First-principles data

| formula | symmetry | system | method | remark | volume [Å^3/atom] | lab value |
|---|---|---|---|---|---|---|
| CaGa2S4 | I422 | - | DFT (PBEsol) | - | 21.3 | CaGa2S4 (P21/c): volume 22.55 Å³/atom (270 K, diffraction) |
| RuCuAl3 | I4mm | - | WC | - | 13.5 | - |
| Mn6CN2 | P-31m | at 10 GPa | DFT (PBEsol) | - | 9.0 | - |
| C5H12N2S | P2_1/c | - | DFT-LDA | - | 7.9 | volume 9.82 Å³/atom (293 K, diffraction) |
| CoNi2Ge4 | C2/m | - | DFT (PBEsol) | - | 13.8 | - |
| Ta3Ni2 | I4/mmm | - | DFT (PBEsol) | - | 14.8 | - |
| face-centered cubic Zr | - | - | HSE06 hybrid DFT | - | 23.4 | Zr (Im-3m): volume 23.72 Å³/atom (diffraction) |
| Co2NiAg | P21/m | - | EAM (force field) | - | 12.9 | - |
| C10H10Cl2HgN6O2 | P-1 | - | rVV10 | - | 10.9 | volume 11.54 Å³/atom (298 K, diffraction) |
| Fr4CuBr3 | Cmmm | - | DFT (PBEsol) | - | 48.9 | - |
| ScAgZnAl | F-43m | - | DFT-LDA | - | 16.0 | - |
| TaNbCN | Cm | - | SevenNet-l3i5 (machine-learned potential) | - | 11.2 | - |
| La4BiS7 | P-4m2 | at 4 GPa | r2SCAN meta-GGA | - | 23.1 | - |
| TiAu4Zn3 | I4/mmm | - | SevenNet-l3i5 (machine-learned potential) | - | 16.6 | - |
| ZrMnGe | P-62m | spins parallel | AM05 | - | 16.0 | - |
| MgAl10O16 | R3m | -1.6% uniaxial strain along [1-100] | rigid-ion Morse (force field) | - | 8.9 | - |
| C7H9NO2S | P1 | - | r²SCAN+D3(BJ) | - | 9.4 | volume 10.14 Å³/atom (295 K, diffraction) |
| Rh3Pt4 | Immm | +2.4% uniaxial strain along [001] | r2SCAN meta-GGA | - | 14.8 | - |
| Sr2RuCuZn6 | C2/m | +3% biaxial strain in the (001) plane | BEEF-vdW | - | 22.5 | - |
| Na5BiO5 | C2/m | - | r2SCAN meta-GGA | - | 13.7 | - |
| Sc5Ir6Al | Immm | - | r²SCAN+SOC | - | 16.0 | - |
| Ni2CuIn5 | Imm2 | at 8 GPa | HSE06 hybrid DFT | - | 17.8 | - |
| Fe13CoIr2 | P4/mmm | - | r2SCAN meta-GGA | - | 12.1 | - |
| TiWAs | P-62m | - | MACE-MPA-0 (machine-learned potential) | - | 15.6 | - |
| CrC | I4_1/amd | - | DFT (PBEsol) | doubtful: the cell's symmetry or starting geometry may have kept it from a lower structure | 7.7 | - |
| Si13C | Imm2 | - | DFT (PBEsol) | - | 18.4 | - |
| V7Ru | I4/mmm | -3% uniaxial strain along [001] | r²SCAN+rVV10 | - | 12.9 | - |
| MoGe2 | P6_222 | - | r2SCAN meta-GGA | - | 15.0 | MoGe2 (Pnma): volume 15.65 Å³/atom (diffraction) |
| Ba2Si3O8 | P21 | -1.5% biaxial strain in the (001) plane | PBEsol+D3(BJ) | doubtful: the cell isn't fully relaxed | 14.7 | unstrained Ba2Si3O8 (P21): volume 15.67 Å³/atom (diffraction) |
| CdZrF6 | P-31c | - | DFT (PBEsol) | - | 16.5 | - |
| C12H4I4O2S4 | P-1 | - | PET-MAD-S 1.6+D3(BJ) (machine-learned potential) | - | 17.2 | volume 17.76 Å³/atom (300 K, diffraction) |
| Cd3Be2Se3Te2 | R3m | at 4 GPa | DFT (PBEsol) | - | 19.9 | - |